SCAN run on SrCuP [P6_3/mmc] finished: density of states within about 0.4 eV of the Fermi level = 0.106 states/eV per atom
GGA-PBEsol run on CeFeSi(100) slab [P4/nmm], 8.0 Å thick layer finished: calculated band gap = 0.00 eV
PBE0@PBE run on ice VIII (water) [I4_1/amd], N incorporated on the O sublattice, 25% N-doped (remark: doubtful) finished: calculated widest gap near the Fermi level = 4.657 eV [observed: undoped H2O (ice, P63/mmc): optical gap = 7.4 eV (ultraviolet absorption edge)]
SevenNet-l3i5 (machine-learned potential) run on Ba2TeS [P4/mmm] finished: energy of mixing from BaS and BaTe in the Fm-3m structure = 70.45 meV/atom
GGA-PBEsol run on CdHgSSe [R3m], Bi substituting for Hg, under -3% of biaxial strain in the (0001) plane (on the ordered crystal's own axes), 1 in 7 finished: lattice constant a = 4.110 Å, lattice constant c = 21.80 Å, mean distance from the doped site to its 4 nearest neighbours = 2.724 Å, change in volume per atom = 2.333 %
PBE+rVV10L+U run on K4Na2MnCl8 [I4/mmm] finished: net magnetic moment = 0.33 μB per atom
LDA run on HfTaTe4 [P2/m], nanosheet, 2 ML finished: density of states within about 0.2 eV of the Fermi level = 0.525 states/eV per atom
r²SCAN run on YCN [C2/m], (010) surface, 7.4 Å film finished: ionization potential = 2.93 eV
GGA-PBE run on In2GaN3 [Cm] finished: volume = 14.5 Å³ per atom
MACE-MPA-0 (machine-learned potential) run on CoRuSi4 [Pmmn] finished: formation energy = -0.39 eV per atom
SevenNet-l3i5+D3(BJ) (machine-learned potential) run on KSrCO3F [P-6m2] finished: volume = 16.3 Å³ per atom [observed: volume = 16.07 Å³/atom (293 K, diffraction)]
GGA-PBE run on RbKPt4Se6 [R3m] finished: calculated widest gap near the Fermi level = 0.957 eV, calculated gap between filled and empty levels = 0.957 eV
GGA-PBE run on CoNiSi4 [R-3m], neutral antisite Si on the Ni sublattice, supercell of 24 atoms finished: density of states within about 0.4 eV of the Fermi level = 0.276 states/eV per atom
HSEsol run on WSeTe [P6_3mc] finished: calculated band gap = 1.08 eV
GGA-PBE run on In2GaAl2Sb5 [R3m], (11-20) surface, 4.5 Å film finished: electron affinity = 3.78 eV
GGA-PBE run on Ta2W3(010) slab [Fmmm], 6.8 Å thick layer finished: density of states within about 0.2 eV of the Fermi level = 0.959 states/eV per atom